DFT results

PBEsol run on ordered Ge0.25Si0.75 (P-4m2) finished: Hill shear modulus = 59.23 GPa, E_Hill = 145.0 GPa, elastic modulus C11 = 174.7 GPa, elastic modulus C12 = 30.91 GPa, elastic modulus C13 = 57.71 GPa
SevenNet-0 (machine-learned potential) run on AlB2-type CrB2 (P6/mmm) finished: Hill shear modulus = 41.83 GPa, E_Hill = 119.8 GPa, elastic modulus C11 = 431.4 GPa, elastic modulus C12 = 338.9 GPa, elastic modulus C13 = 206.1 GPa, elastic modulus C33 = 349.1 GPa; vs experiment: shear modulus = 175 GPa (single crystal, 300 K, rectangular parallelepiped resonance), Young's modulus = 540 GPa, C11 = 583.7 GPa (single crystal, 300 K, rectangular parallelepiped resonance), C12 = 117.3 GPa (single crystal, 300 K, rectangular parallelepiped resonance), C13 = 119.7 GPa (single crystal, 300 K, rectangular parallelepiped resonance), C33 = 343.3 GPa (single crystal, 300 K, rectangular parallelepiped resonance)
PET-OMAD-S (machine-learned potential) run on ordered Mg3Ga0.5Al0.5 (P4/mmm) finished: Hill shear modulus = 23.09 GPa, E_Hill = 58.42 GPa, elastic modulus C11 = 64.95 GPa, elastic modulus C12 = 29.81 GPa, elastic modulus C13 = 29.10 GPa, elastic modulus C33 = 67.18 GPa
MACE-MPA-0 (machine-learned potential) run on V2Mo3 (R-3m) finished: Hill shear modulus = 93.70 GPa, E_Hill = 252.9 GPa, elastic modulus C11 = 387.9 GPa, elastic modulus C12 = 204.7 GPa, elastic modulus C13 = 234.8 GPa, elastic modulus C33 = 398.1 GPa
MACE-MPA-0 (machine-learned potential) run on PbTe3 (P4/nmm) finished: Hill shear modulus = 11.73 GPa, E_Hill = 31.90 GPa, elastic modulus C11 = 55.30 GPa, elastic modulus C12 = 43.08 GPa, elastic modulus C13 = 17.80 GPa, elastic modulus C33 = 74.51 GPa
SevenNet-l3i5 (machine-learned potential) run on Ca2SiSe4 (Cmmm) finished: Hill shear modulus = 23.05 GPa, E_Hill = 58.45 GPa, Poisson's ratio ν_H in the Hill approximation = 0.268, aggregate compressional wave velocity V_P = 4.460 km s⁻¹, v_t (polycrystal) = 2.511 km s⁻¹, elastic Debye temperature θ_D = 275.5 K
N12 run on Sr2SiPtO6 (I4/m) finished: Hill shear modulus = 74.81 GPa, E_Hill = 198.2 GPa, elastic modulus C11 = 329.7 GPa, elastic modulus C12 = 114.5 GPa, elastic modulus C13 = 148.2 GPa
PBEsol run on LuCuSn2 (P4/nmm) finished: Hill shear modulus = 40.07 GPa, E_Hill = 102.8 GPa, elastic modulus C11 = 135.7 GPa, elastic modulus C12 = 61.08 GPa, elastic modulus C13 = 50.45 GPa, elastic modulus C33 = 117.1 GPa
rVV10 run on SiBi4Se7 (P-3m1) finished: Hill shear modulus = 23.75 GPa, E_Hill = 59.40 GPa, elastic modulus C11 = 84.13 GPa, elastic modulus C12 = 23.31 GPa, elastic modulus C13 = 25.54 GPa
r2SCAN run on GaP (Pa-3), same cell size and shape as GaAs finished: Hill shear modulus = 51.09 GPa, E_Hill = 111.3 GPa, elastic modulus C11 = 115.6 GPa, elastic modulus C12 = 9.94 GPa, elastic modulus C44 = 49.97 GPa; vs experiment: unstrained GaP (F-43m): shear modulus = 55.3 GPa (isotropic average of measured elastic constants), Young's modulus = 142 GPa
PET-OMat-S (machine-learned potential) run on ZrCo6Ge4Si2 (P-6m2) finished: Hill shear modulus = 102.7 GPa, E_Hill = 258.6 GPa, elastic modulus C11 = 302.1 GPa, elastic modulus C12 = 96.50 GPa, elastic modulus C13 = 95.77 GPa, elastic modulus C33 = 449.0 GPa
PBEsol run on Y2Zn2Pb (P4/mbm) finished: Hill shear modulus = 40.77 GPa, E_Hill = 102.2 GPa, elastic modulus C11 = 120.7 GPa, elastic modulus C12 = 39.65 GPa, elastic modulus C13 = 49.28 GPa, elastic modulus C33 = 105.7 GPa
SevenNet-l3i5 (machine-learned potential) run on Ti5CuAl4 (P4/mmm) finished: Hill shear modulus = 38.45 GPa, E_Hill = 103.1 GPa, elastic modulus C11 = 148.4 GPa, elastic modulus C12 = 83.26 GPa, elastic modulus C13 = 92.39 GPa, elastic modulus C33 = 136.7 GPa
PBEsol run on CrN2 (P63/mmc) finished: Hill shear modulus = 253.2 GPa, E_Hill = 612.8 GPa, elastic modulus C11 = 555.2 GPa, elastic modulus C12 = 174.4 GPa, elastic modulus C13 = 168.3 GPa
MACE-MPA-0 (machine-learned potential) run on ordered Hf0.25Zr0.5Ti0.25N (Fmmm) finished: Hill shear modulus = 133.1 GPa, E_Hill = 341.7 GPa, maximum zone-centre vibrational frequency of the computational cell = 538.1 cm-1, E − E(Pmmm ordering) = -12.50 meV/atom, Poisson's ratio ν_H in the Hill approximation = 0.283, aggregate compressional wave velocity V_P = 7.247 km s⁻¹
PET-OMat-S (machine-learned potential) run on Chevrel-phase UMo6S8 finished: Hill shear modulus = 55.71 GPa, E_Hill = 138.3 GPa, elastic modulus C11 = 138.1 GPa, elastic modulus C12 = 39.55 GPa, elastic modulus C13 = 61.81 GPa, elastic modulus C33 = 232.7 GPa
MACE-MPA-0 (machine-learned potential) run on HfCuSiP (P4/nmm) finished: Hill shear modulus = 94.90 GPa, E_Hill = 237.2 GPa, elastic modulus C11 = 286.7 GPa, elastic modulus C12 = 116.0 GPa, elastic modulus C13 = 93.52 GPa, elastic modulus C33 = 248.2 GPa
PET-OMat-S (machine-learned potential) run on La2AsSe (C2/c) finished: Hill shear modulus = 34.69 GPa, E_Hill = 88.54 GPa, maximum zone-centre vibrational frequency of the computational cell = 170.5 cm-1, E − E(Pmmn ordering) = -3.338 meV/atom, Poisson's ratio ν_H in the Hill approximation = 0.276, aggregate compressional wave velocity V_P = 4.267 km s⁻¹
r2SCAN run on LuWN3 (R3c) finished: Hill shear modulus = 40.56 GPa, E_Hill = 113.3 GPa, elastic modulus C11 = 388.0 GPa, elastic modulus C12 = 184.6 GPa, elastic modulus C13 = 103.8 GPa
MACE-MPA-0 (machine-learned potential) run on Co2Ag2Cu (R3m) finished: Hill shear modulus = 46.46 GPa, E_Hill = 124.2 GPa, elastic modulus C11 = 232.2 GPa, elastic modulus C12 = 121.3 GPa, elastic modulus C13 = 65.36 GPa, elastic modulus C33 = 193.3 GPa
SevenNet-l3i5 (machine-learned potential) run on Ni (Fm-3m) finished: Hill shear modulus = 85.90 GPa, E_Hill = 227.6 GPa, elastic modulus C11 = 282.9 GPa, elastic modulus C12 = 183.3 GPa, elastic modulus C44 = 123.8 GPa, Poisson's ratio ν_H in the Hill approximation = 0.325; vs experiment: shear modulus = 79 GPa (fcc, commercial purity), Young's modulus = 200 GPa (annealed), C11 = 248.1 GPa (single crystal, 300 K), C12 = 154.9 GPa (single crystal, 300 K), C44 = 125 GPa (cubic, single crystal, 298 K), Poisson's ratio = 0.31 (fcc)
PET-OMat-S (machine-learned potential) run on ScTiCu (P-62m) finished: Hill shear modulus = 33.70 GPa, E_Hill = 90.10 GPa, elastic modulus C11 = 125.7 GPa, elastic modulus C12 = 86.24 GPa, elastic modulus C13 = 65.43 GPa, elastic modulus C33 = 142.2 GPa
PET-OMat-S (machine-learned potential) run on AgAl3As2Se2 (P-4m2) finished: Hill shear modulus = 26.99 GPa, E_Hill = 70.00 GPa, elastic modulus C11 = 103.6 GPa, elastic modulus C12 = 23.53 GPa, elastic modulus C13 = 44.53 GPa, elastic modulus C33 = 84.54 GPa
SevenNet-l3i5 (machine-learned potential) run on ScAgAlSn (Pmmm) finished: Hill shear modulus = 27.12 GPa, E_Hill = 72.82 GPa, Poisson's ratio ν_H in the Hill approximation = 0.343, aggregate compressional wave velocity V_P = 4.271 km s⁻¹, v_t (polycrystal) = 2.090 km s⁻¹, elastic Debye temperature θ_D = 257.7 K
SevenNet-0 (machine-learned potential) run on Zr3O (P6322) finished: Hill shear modulus = 30.57 GPa, E_Hill = 83.37 GPa, elastic modulus C11 = 133.1 GPa, elastic modulus C12 = 82.18 GPa, elastic modulus C13 = 82.86 GPa, elastic modulus C33 = 159.0 GPa
SevenNet-l3i5 (machine-learned potential) run on Mn3Fe3Co2Ni2 (P4mm) finished: Hill shear modulus = 89.36 GPa, E_Hill = 234.1 GPa, elastic modulus C11 = 386.7 GPa, elastic modulus C12 = 25.40 GPa, elastic modulus C13 = 184.6 GPa, elastic modulus C33 = 301.3 GPa
PBEsol run on In5AlAs4Sb2 (P3m1) finished: Hill shear modulus = 24.21 GPa, E_Hill = 62.86 GPa, elastic modulus C11 = 87.49 GPa, elastic modulus C12 = 36.42 GPa, elastic modulus C13 = 30.28 GPa, elastic modulus C33 = 98.99 GPa
SevenNet-0 (machine-learned potential) run on KCaTa2O6 (Cmmm) finished: Hill shear modulus = 77.28 GPa, E_Hill = 200.2 GPa, Poisson's ratio ν_H in the Hill approximation = 0.295, aggregate compressional wave velocity V_P = 6.233 km s⁻¹, v_t (polycrystal) = 3.359 km s⁻¹, elastic Debye temperature θ_D = 474.5 K
PET-OMat-S (machine-learned potential) run on VRuCoNi (Pmmm) finished: Hill shear modulus = 127.1 GPa, E_Hill = 320.9 GPa, Poisson's ratio ν_H in the Hill approximation = 0.263, aggregate compressional wave velocity V_P = 6.493 km s⁻¹, v_t (polycrystal) = 3.683 km s⁻¹, elastic Debye temperature θ_D = 533.3 K
PET-OMat-S (machine-learned potential) run on EuMnAlIn2 (P4/mmm) finished: Hill shear modulus = 29.25 GPa, E_Hill = 75.03 GPa, elastic modulus C11 = 176.6 GPa, elastic modulus C12 = -0.97 GPa, elastic modulus C13 = 1.82 GPa, elastic modulus C33 = 159.5 GPa
SevenNet-0 (machine-learned potential) run on W4Cr3 (R-3m) finished: Hill shear modulus = 45.43 GPa, E_Hill = 129.2 GPa, elastic modulus C11 = 344.9 GPa, elastic modulus C12 = 245.7 GPa, elastic modulus C13 = 232.6 GPa, elastic modulus C33 = 378.7 GPa
PET-MAD-S 1.6 (machine-learned potential) run on AuGa (Pnma) finished: Hill shear modulus = 24.85 GPa, E_Hill = 68.47 GPa, Poisson's ratio ν_H in the Hill approximation = 0.378, aggregate compressional wave velocity V_P = 3.188 km s⁻¹, v_t (polycrystal) = 1.413 km s⁻¹, elastic Debye temperature θ_D = 181.9 K